Benchmark for Sr3B2O6 (R-3c)

Lattice constant a
- calculated, r²SCAN: 9.075 Å
- calculated, HSE06: 9.025 Å
- measured: 9.043 Å (diffraction)

Volume
- calculated, PBEsol: 13.24 Å³/atom
- calculated, r²SCAN: 13.48 Å³/atom
- calculated, MS1: 13.89 Å³/atom
- calculated, HSE06: 13.62 Å³/atom
- calculated, MACE-MPA-0 (machine-learned potential): 14.11 Å³/atom
- calculated, r2SCAN+rVV10: 13.25 Å³/atom
- measured: 13.48 Å³/atom (diffraction)

Lattice constant c
- calculated, r²SCAN: 12.52 Å
- calculated, HSE06: 12.74 Å
- measured: 12.566 Å (diffraction)